Formula  Symmetry  Case  Theory  Remark  Result  experiment
In4IrCuSr2  Amm2  -  PBEsol  -  density of states within about 0.2 eV of the Fermi energy 0.472 states/eV per atom; G_VRH 29.18 GPa; modulus of elasticity (Hill average) 74.55 GPa; Poisson's ratio (Voigt–Reuss–Hill average) 0.277; isotropic aggregate VP 3.465 km/s; transverse sound velocity vt of the polycrystalline aggregate 1.923 km/s  -
IrMoTa2  P4/mmm  -  PET-OMat-S (machine-learned potential)  -  formation energy from the elements -0.38 eV/atom  -
Al3RhS6  R-3  -  PBEsol  -  volume 17.2 Å^3/atom  -
chalcopyrite BeSiN2  I-42d  -  PBEsol  -  frequency of the lowest Γ-point optical mode (negative values denote imaginary frequencies) 433.4 cm-1; average κL at 300 K 183.4 W/mK; lattice thermal conductivity perpendicular to the c axis at 300 K 172.1 W/mK; κph ∥ c at 300 K 206.0 W/mK; average κL at 300 K (isotopically pure) 192.2 W/mK  -
Mg2LaAg  F-43m  -  optPBE-vdW  -  formation energy from the elements -0.20 eV/atom  -
AlGaN2  R3m  +1.6% biaxial strain in the (0001) plane  LDA  -  computed smallest direct gap 2.640 eV  -
Ga2InTeSe2  P3m1  +3.6% biaxial strain in (0001), no Poisson relaxation  r2SCAN+D3(BJ)  -  energy difference ΔE with respect to the unstrained lattice 21.90 meV atom⁻¹; ⟨σ∥⟩ (tension positive) 3.200 GPa  -
SrAg2SeTe  P3m1  -  PET-OMAD-S (machine-learned potential)  -  volume 25.9 Å^3/atom  -
HfNbRuN3  P312  -  HSE06  -  volume 10.7 Å^3/atom  -
PtSSe  P3m1  -  BEEF-vdW  doubtful: it relaxed to a cell whose proportions differ from the given one's by over 8%  volume 22.9 Å^3/atom  -
Zn4ScSr  Pmmm  -  HSE06  without LO-TO splitting  highest Γ-point phonon frequency 207 cm-1  -
NiCo4  Immm  biaxial ε∥ = +2.4%, (100) plane  MEAM (force field)  -  energy difference ΔE with respect to the unstrained lattice 13.26 meV atom⁻¹; ⟨σ∥⟩ (tension positive) 7.834 GPa  -
2H-WS2  P63/mmc  biaxial ε∥ = +1%, (0001) plane  GFN1-xTB (tight binding)  doubtful: it relaxed to a cell whose proportions differ from the given one's by over 8%  computed VBM–CBM gap 1.64 eV  unstrained WS2 (layer-type, P63/mmc): band gap 1.35 eV
O  C2/m  -  HSE06+D3(BJ)  -  computed smallest direct gap 2.693 eV  -
hcp Co  P63/mmc  -  mBEEF  -  computed VBM–CBM gap 0.00 eV  band gap 0 eV (a metal, no gap)
Ga2In2PAs3  P3m1  +1.2% [0001] uniaxial strain  r2SCAN  -  energy difference ΔE with respect to the unstrained lattice 1.471 meV atom⁻¹; axial stress under uniaxial loading (tensile positive) 1.571 GPa  -
Zn2Mg3O5  R-3m  biaxial ε∥ = +1.6%, (0001) plane  GAM  -  computed VBM–CBM gap 2.71 eV  -
Al2BaO4  Ama2  -  PBEsol+D3  -  computed VBM–CBM gap 3.97 eV  Al2BaO4 (P63): optical gap 6.5 eV (roughly, at 10 K, by ultraviolet excitation spectroscopy, on a powder)
Pt2SnSe6  P-3m1  biaxial ε∥ = +1%, (0001) plane  r2SCAN+D3(BJ)  -  density of states within about 0.2 eV of the Fermi energy 0.100 states/eV per atom; energy difference ΔE with respect to the unstrained lattice 2.315 meV atom⁻¹; ⟨σ∥⟩ (tension positive) 1.586 GPa  -
Zn3BeSe2Te2  Pmm2  -  r2SCAN+rVV10  -  volume 23.8 Å^3/atom  -
CdMg3O4  Pmmm  +0.75% [100] uniaxial strain  HSE06  -  computed VBM–CBM gap 3.41 eV  -
ZnCuAgGeTe4  I-4  -  PET-MAD-S 1.6 (machine-learned potential)  -  bulk modulus B0 48 GPa  -
Sn2CGe  P63mc  -  HSE06  -  formation energy from the elements 0.71 eV/atom  -
TiZrSe4  P2/m  -1% [010] uniaxial strain  LDA  -  density of states within about 0.2 eV of the Fermi energy 0.239 states/eV per atom  -
cubic SrF2  Fm-3m  started as fluorite  PET-OMAD-S (machine-learned potential)  -  G_VRH 35.47 GPa; modulus of elasticity (Hill average) 91.76 GPa; elastic constant C11 127.7 GPa; elastic constant C12 47.17 GPa; elastic constant C44 32.60 GPa; Poisson's ratio (Voigt–Reuss–Hill average) 0.293  shear modulus 35 GPa, Young's modulus 90 GPa, C11 123.5 GPa (fluorite, single crystal, 300 K, ultrasonic), C12 44.6 GPa (at room temperature, on a single crystal), C44 31.3 GPa (CaF2 type, single crystal, 298 K), Poisson's ratio 0.29 (cubic, 293 K, polycrystal average from single-crystal data)
Sc4SiO8  C2/m  -  SevenNet-l3i5 (machine-learned potential)  -  bulk modulus B0 130 GPa  -
Al2In3P4As  Imm2  -  HSE06  -  computed smallest direct gap 1.949 eV  -
AuCuBa2  R3m  -  PET-OMat-S (machine-learned potential)  -  volume 39.8 Å^3/atom  -
Zr3Hf3C  P1  -  PET-MAD-S 1.6 (machine-learned potential)  -  G_VRH 58.02 GPa; modulus of elasticity (Hill average) 144.1 GPa; frequency of the highest optical mode at Γ in the computed cell 523.7 cm-1; mixing enthalpy with respect to P-31m Hf6C and P-31m Zr6C -0.077 meV atom⁻¹; Poisson's ratio (Voigt–Reuss–Hill average) 0.242; isotropic aggregate VP 4.259 km/s  -
CaAg2GeS4  I222  +1.5% uniaxial strain along [100], other dimensions held  MS0  -  energy difference ΔE with respect to the unstrained lattice 1.357 meV atom⁻¹; axial stress under uniaxial loading (tensile positive) 1.465 GPa  -
Al2InNP2  P3m1  at 8 GPa  r2SCAN  -  volume 17.4 Å^3/atom  -
LiGeNO  R3m  -  PBEsol  -  volume 10.7 Å^3/atom  -